DFT results

Compound, Space group, Method, Enthalpy of formation [eV atom⁻¹], expt.
NiAl2O4, Imma, r²SCAN+U+rVV10, -2.77, "NiAl2O4 (cubic, Fd-3m): formation enthalpy -1920.5 kJ/mol (298 K)"
Mg4Cu3AgSb4, I-4c2, r²SCAN+rVV10, -0.26, -
KSnBi, Imm2, r2SCAN, -0.31, -
NaAl3(N3)N3, Pmn2_1, r²SCAN+rVV10, -0.94, -
Cd2B9N9, P2/m, r2SCAN, -1.21, -
Lu3ZrHgTl3, P4mm, r2SCAN, -0.30, -
CdZnSiSe4, I-4, r2SCAN, -0.67, -
Mg2SnAs2, P-3m1, r²SCAN+rVV10, -0.45, -
GaPON2, Cc, r2SCAN, -1.12, -
Pd2Au3, C2/c, r2SCAN, -0.11, -
Ag2Zn2GeSiTe6, P1, r2SCAN, -0.17, -
orthoferrite SmFeO3, Pnma, r²SCAN+U, -2.84, formation enthalpy -1367 kJ/mol (compiled experimental thermochemistry)
RhIrWO6, P321, r²SCAN+U, -1.45, -
Gd2CuMnO6, P21/m, r²SCAN+U, -2.68, -
Cs2Cd2ZnSnSb4, C222, HSE06, -0.26, -
TiW3O8, P3m1, r²SCAN+U, -2.23, -
CuAsS2, Pnma, r²SCAN+rVV10, -0.23, -
KMgAlP2, P3m1, HSE06, -0.72, -
Al28Si6P21, P-4m2, r2SCAN, -0.53, -
DyYO2S, P3m1, r2SCAN, -3.54, -
InGa2N3, Cc, r²SCANh, -0.46, -
Ni3Ga2Ge, P6/mmm, r2SCAN, -0.32, -
Zn3AlSbTe3, Pmn2_1, r2SCAN, -0.49, -
Li2AgPO4, Pmn2_1, HSE06, -2.05, -
SiC, Pnnm, HSE06, -0.23, "SiC (3C, F-43m): formation enthalpy -62.7 kJ/mol (298 K)"
PbCuOTe, P4/nmm, r2SCAN, -0.67, -
Ti2Ge, I4/mmm, r2SCAN, -0.65, -
Li6Mg3CrGe2O12, P1, r²SCAN+U, -2.41, -
NaAgIn2Se4, R3m, r²SCAN+rVV10, -0.73, -
KBeSb, P6_3/mmc, r2SCAN, -0.37, -
Be4SbO7, F-43m, r2SCAN, -2.34, -
InSb, -, r²SCAN+rVV10, -0.20, formation enthalpy -30.5 kJ/mol